Ba$_{3}$AgBi$_{6}$Se$_{13}$ (space group P2$_{1}$/m) by r2SCAN+rVV10 -> site moments (Ag) 0.17 μB
Mg$_{2}$MoRh$_{3}$ (space group P4/mmm) by r2SCAN -> permittivity at 633 nm (ε1) -8.9, permittivity at 633 nm (ε2) 25
CuMg$_{30}$AlO$_{32}$ (space group P4/mmm) by r2SCAN -> electron mass (in the ab plane) 0.38 m_e, electron mass (along c) 0.37 m_e
Ba$_{2}$LaReO$_{6}$ (space group Fm$\bar{3}$m) by r2SCAN -> highest NQR line (O) 0.205 MHz
CsH$_{2}$PO$_{4}$ (cesium dihydrogen phosphate) (space group P2$_{1}$/c) by r2SCAN -> formation energy -1.96 eV per atom; vs experimental value: CsH2PO4 (P21/m): formation enthalpy = -374 kcal/mol (298 K)
Sr$_{3}$Si$_{4}$ (space group Immm) by r2SCAN -> electrons per atom (filled shells, Si 3p) 3.4, band centre from the Fermi level (filled shells, Si 3p) -3.22 eV
La$_{6}$CoTe$_{2}$ (space group P$\bar{6}$2m) by r2SCAN+rVV10 -> electrons per atom (filled shells, Te 5s) 1.6, band centre from the Fermi level (filled shells, Te 5s) -12.07 eV, electrons per atom (filled shells, Te 5p) 4.2, band centre from the Fermi level (filled shells, Te 5p) -3.97 eV
Ba$_{2}$Pt$_{9}$Ga$_{16}$ (space group Immm) by r2SCAN -> resistivity times mean free path along worst axis 37.9 ×10⁻¹⁶ Ω m²
FeIrO4 (space group I41md) by HSE06 -> calculated least direct gap 1.35 eV
LaAgTe$_{2}$ (space group P2/m) by r2SCAN+rVV10 -> mean Bader basin volume (Ag) 23.3 Å³, mean Bader basin volume (La) 23.3 Å³, mean Bader basin volume (Te) 43.4 Å³
MnCoSn$_{4}$ (space group I422) by r2SCAN -> sizes of spin moments (with spin-orbit coupling, Mn) 3.28 μB, sizes of spin moments (with spin-orbit coupling, Co) 1.46 μB
Ti$_{8}$Sb (space group I4/mmm) by r2SCAN -> mean Bader basin volume (Ti) 16.1 Å³, mean Bader basin volume (Sb) 29.2 Å³
TbGa$_{3}$ (space group Pm$\bar{3}$m) by r2SCAN -> volume 19.1 Å³ per atom; vs experimental value: volume = 19.67 Å³/atom (diffraction)
NaNiAl3Cl12 (space group P21/c) by r2SCAN+U+rVV10 -> other spins edge below the valence band top 0.16 eV, other spins edge above the conduction band bottom 2.48 eV
BaSnO$_{3}$ (barium stannate) (space group R$\bar{3}$) by r2SCAN -> nearest neighbours (Sn–O) 2.08 Å, nearest neighbours (Ba–O) 2.56 Å
TlPb$_{3}$Br$_{7}$ (space group C2/m) by r2SCAN+rVV10 shifted to the HSE06 gap -> refractive index at 589 nm (at 16° from c) 2.35, refractive index at 589 nm (at 33° from a) 2.41, refractive index at 589 nm (along b) 2.50
Ba$_{2}$InO$_{4}$ (space group I4/mmm) by r2SCAN -> resistivity times mean free path along worst axis 90.4 ×10⁻¹⁶ Ω m², spin polarisation of current -100 %
CoRuO$_{4}$ (space group Pnc2) by r2SCAN+U -> magnetic moment 0.00 μB per atom
CaMnF$_{4}$ (space group C2/c) by r2SCAN+U -> bulk modulus 72 GPa
C2H8NO3P (space group P212121) by r2SCAN+rVV10 -> elastic constant (C44) 12.1 GPa, elastic constant (C55) 8.2 GPa, elastic constant (C66) 6.4 GPa
SbSCl9 (space group R-3m) by r2SCAN+rVV10 -> field gradient Vzz (S) -15.9 ×10²¹ V/m², field gradient's asymmetry (S) 0.00, quadrupole coupling size (S) 26.6 MHz, highest NQR line (S) 13.3 MHz
La$_{2}$Pt$_{3}$InAl$_{4}$ (space group P$\bar{4}$m2) by r2SCAN -> quadrupole coupling size (In) 234 MHz, highest NQR line (In) 39.0 MHz
Cs$_{4}$HgP$_{2}$S$_{8}$ (space group P$\bar{1}$) by r2SCAN+rVV10 -> electron mass (at 21° from a) 1.1 m_e, electron mass (at 25° from [110]) 1.6 m_e, electron mass (at 13° from the normal to the ab plane) 6.3 m_e
InCr$_{3}$S$_{5}$ (space group C2/m) by r2SCAN shifted to the HSE06 gap -> calculated onset above band gap 0.28 eV, onset of direct absorption at 10 per μm 2.38 eV, direct absorption at 589 nm 3.8 per μm, efficiency of an ideal solar cell 0.5 μm thick by direct absorption 20.5 %
Ag$_{4}$Zn$_{3}$In (space group Immm) by r2SCAN -> reflectance (450 nm) 77 %, reflectance (550 nm) 76 %, reflectance (633 nm) 74 %, reflectance (650 nm) 73 %
PdPt2B2 (space group Cc) by r2SCAN -> states at the Fermi level 0.14 per eV per atom
Sr$_{3}$Zn$_{4}$Si$_{2}$ (space group C2/m) by r2SCAN -> volume 24.2 Å³ per atom
Ca$_{2}$BiMnO$_{6}$ (space group P2$_{1}$/m) by HSE06 -> calculated least direct gap 1.83 eV, calculated band gap with spin-orbit coupling 1.61 eV
BaAgInSn2 (space group I4mm) by r2SCAN -> electrons per atom (filled shells, In 5p) 2.3, band centre from the Fermi level (filled shells, In 5p) -2.91 eV, electrons per atom (filled shells, Sn 5s) 1.6, band centre from the Fermi level (filled shells, Sn 5s) -7.03 eV, electrons per atom (filled shells, Sn 5p) 2.9, band centre from the Fermi level (filled shells, Sn 5p) -2.61 eV
Zr$_{3}$Te$_{4}$S$_{2}$ (space group P3m1) by HSE06 -> calculated band gap 0.00 eV
CuPS (space group Pnma) by r2SCAN -> reflectance (450 nm) 40 %, reflectance (550 nm) 34 %, reflectance (633 nm) 33 %, reflectance (650 nm) 33 %
CuMnCrS4 (space group Imma) by r2SCAN -> elastic constant (C44) 48.0 GPa, elastic constant (C55) 49.1 GPa, elastic constant (C66) 37.6 GPa